- ε-indium monoselenide, Fe$_\text{Se}$ (site 1 of 2), 6.25% Fe-doped: HSE06 computed max. energy gap near E$_F$ 0.609 eV, computed E$_{LUMO}$ − E$_{HOMO}$ 0.000 eV, net magnetic moment of the simulation cell (spin only) 4 Bohr magnetons, max. atomic spin moment m$_s$ 3.392 Bohr magnetons [expt.: undoped InSe (P-6m2): band gap = 1.31 eV (4 K, near-band-edge photoluminescence peak)]